At the DFT (r2SCAN) level, lead magnesium tin telluride (Pb₃MgSnTe₅) [R3m] shows a formation enthalpy of -0.5 eV atom⁻¹. In the lab, NiHf (Cmcm) shows a = 3.22, b = 9.82, c = 4.12 Å (cell quoted from ICSD entry 638689, on the paper's own axes). At the DFT (r2SCAN) level, B33 NiHf [Cmcm] shows a ρ of 12.32 g/cm³, a mean NN distance of 2.623 angstrom, a lattice parameter along the a axis of 3.220 angstrom, a cell parameter along the b axis of 9.829 angstrom, a c-axis length of 4.040 angstrom and an average nearest-neighbor distance at the 9-coordinate Ni site of 2.660 angstrom.